Ti2Fe3OsSi2 (space group R3m)
functional: r²SCAN
volume per atom: 11.9 Å^3/atom

LiInO2 (space group I4_1/amd)
functional: G0W0@r2SCAN
calculated G₀W₀ quasiparticle band gap: 3.99 eV
observed: band gap 4.0 eV (tetragonal, powder, UV-vis diffuse reflectance)

BaBe4O5 (space group C2/m)
functional: r²SCAN
net magnetic moment μ: 0.00 μB/atom

NaNi2Ga (space group Fm-3m)
functional: r²SCAN
calculated density: 6.69 g/cm^3
formation energy ΔE_cp relative to the most competing phases: 401 meV atom⁻¹
cohesive energy E_c: 3.15 eV atom⁻¹
total DOS at the Fermi energy: 0.35 per eV per atom

IrZn2Ga (space group F-43m)
functional: PBE
calculated bandgap energy: 0.00 eV

Li2Mg2AlP3 (space group Imm2)
functional: r²SCAN
net magnetic moment μ: 0.00 μB/atom

KVTeO6 (space group P2_1/m)
functional: r2SCAN+U
volume per atom: 15.7 Å^3/atom

MoIrPd (space group P-3m1)
functional: r²SCAN
volume per atom: 14.8 Å^3/atom

KPtCu (space group P6_3/mmc)
functional: a learned potential, which relaxed it where DFT didn't
MLIP equilibrium volume V_0: 23.96 Å^3/atom
MLIP formation energy of the MLIP-relaxed structure: 0.312 eV atom⁻¹
energy above hull after MLIP-only relaxation: 423 meV atom⁻¹

LiBe2AlSe4 (space group Pc)
functional: r²SCAN
formation energy per atom: -1.07 eV atom⁻¹

YTaC2 (space group Fd-3m)
functional: r²SCAN
calculated bandgap energy: 0.00 eV

PtO2 (space group P6_3mc)
functional: r2SCAN+D4
formation energy per atom: -0.58 eV atom⁻¹
observed: PtO2 (phase not stated): formation enthalpy -134 kJ/mol, or -0.464 eV/atom (298 K)

wurtzite BeTe (space group P63mc)
functional: HSE06
calculated smallest direct gap: 3.55 eV
calculated density: 5.08 g/cm^3
formation energy ΔE_cp relative to the most competing phases: 6 meV atom⁻¹
observed: BeTe (F-43m): density 5.09 g/cm³; BeTe (zinc blende, F-43m): smallest direct gap 4.1 eV (300 K, optical reflection)

Tl2AlTeI3 (space group P2_1)
functional: r²SCAN
net magnetic moment μ: 0.00 μB/atom

crystal of WS2 with niobium doping of 10^20.32 per cm³, thermally annealed at 600 °C following 1050 °C growth at anion share 0.6 under hydrogen at 10^−3.5 bar
functional: HSE06 defect energies in mass action
remark: hydrogen from H2 or its compound with the anion, whichever gives it the lower chemical potential
log10 of the free hole concentration p in cm⁻³: 19.72
log10 dopant solubility [cm^-3]: 20.49
supersaturation in energy terms: -0.182 eV

CN|Si3|H at +1% strain with 6×10¹² electrons per cm²
functional: VASP (PBE, rigid bands)
bandgap Stark shift: 3 meV
gate voltage V_g: -2.84 V
SiO₂-equivalent thickness of the total gate capacitance: 1.86 nm